DFT results

Within RS-DDH, cotunnite HfO2 (space group No. 62) (biaxially strained by +2.4% in the (001) plane, cell otherwise fixed) is found to have a computed minimum direct energy gap of 5.170 eV. As measured, unstrained HfO2 (phase not stated) has a smallest direct gap of 5.9 eV. Ba4Tl3InBiAs3 (space group No. 8) was studied in GGA-PBEsol (remark: doubtful), where its conduction-band effective mass equals 0.61 m_e. In2Al2As3Bi (space group No. 25) was studied in PET-OMat-S (machine-learned potential) (remark: without LO-TO splitting), where its highest optical phonon frequency at Γ equals 328 cm^-1. Within rev-vdW-DF2, In2S2Se (space group No. 71) is found to have a Debye temperature from elastic constants of 246.8 K. Pb3SnSeTe3 (space group P4/mmm) was studied in GAM, where its c33 equals 74.64 GPa, its c44 equals 13.12 GPa, its polycrystalline Poisson's ratio ν (Hill average) equals 0.239, its speed of sound (longitudinal, polycrystalline) equals 2.922 km s⁻¹, its transverse acoustic velocity vT in polycrystalline form equals 1.711 km s⁻¹ and its Debye temperature from elastic constants equals 170.1 K. Within r²SCAN, La4NiPt3Zn2 (space group Cm) is found to have a cell volume per atom of 22 Å³/atom. Within MACE-MPA-0 (machine-learned potential), TaOsRh2 (space group No. 123) (remark: without LO-TO splitting) is found to have a highest optical phonon frequency at Γ of 196 cm^-1. Within SCAN+rVV10, cooperite (PtS) (-0.8% equibiaxial strain in (110)) is found to have a cell volume per atom of 18 Å³/atom. In experiments on unstrained PtS (P42/mmc), the volume is 18.36 Å³/atom (diffraction). Hf2WSn3 (space group No. 166) was studied in PET-OMAD-S (machine-learned potential) (remark: without LO-TO splitting), where its highest optical phonon frequency at Γ equals 297 cm^-1. Within r²SCAN+D3(BJ)-ATM, Ag2Zn2AlInSe6 (space group No. 1) is found to have a cell volume per atom of 25 Å³/atom. TaPt5 (space group No. 12) (-3% equibiaxial strain in (001)) was studied in r²SCAN, where its unit cell dimension a equals 8.719 Å, its b equals 3.781 Å, its c lattice constant equals 5.812 Å, its ρ equals 21.06 g/cm^3, its average nearest-neighbor distance equals 2.707 Å and its shortest bond length from Pt to its first coordination sphere equals 2.695 Å. Within optB88-vdW, CsNbCl6 (space group No. 148) (at 8 GPa) is found to have a cell volume per atom of 22 Å³/atom. Within r²SCAN50, Cu6SnMoSe4S4 (space group No. 44) is found to have a computed energy gap of 3.9 eV. Within GGA-PBEsol, B2NP (space group No. 115) (+2.4% equibiaxial strain in (001)) is found to have an elastic strain energy of 14.47 meV atom⁻¹ and a mean in-plane normal stress in the tension-positive convention of 11.01 GPa. B5P3AsSb (space group No. 160) (strained +1.8% in shear between [1-100] and [0001]) was studied in PET-OMat-S (machine-learned potential), where its lowest zone-center optical phonon frequency (negative if imaginary) equals 88.47 cm^-1. Within OFR2, Pt2Au3 (space group R-3m) (-1% biaxial strain in the (0001) plane) is found to have a computed energy gap of 0.0 eV. RbKLi2S2 (space group No. 99) was studied in DD-r²SCANH, where its computed minimum direct energy gap equals 5.096 eV. Within GGA-PBEsol, LaAlPb (space group No. 109) is found to have a formation enthalpy of -0.4 eV/atom. MgSc3Pt2 (space group No. 123) was studied in r²SCAN, where its ρ equals 7.905 g/cm^3, its average nearest-neighbor distance equals 2.874 Å, its unit cell dimension a equals 3.391 Å, its c lattice constant equals 10.04 Å and its mean distance between the platinum site and the 14 closest atoms equals 3.071 Å. Ba3Sb2 (space group No. 164) was studied in PET-OMat-S (machine-learned potential), where its bulk modulus K equals 24 GPa. Y3IrNi2Al3 (space group No. 189) was studied in r²SCAN, where its formation enthalpy equals -0.7 eV/atom. Co5Pt (space group Cmmm) was studied in HSE, where its net magnetization equals 1.7 μ_B/atom. Within r²SCAN0, CsYIn2I4Br2 (space group No. 1) ([001] axis strained uniaxially by -1%) is found to have a computed energy gap of 3.9 eV. Within HSE, SnHg4Se5 (space group No. 82) (with the lattice vectors of SnCd4Se5) is found to have a computed energy gap of 1.1 eV.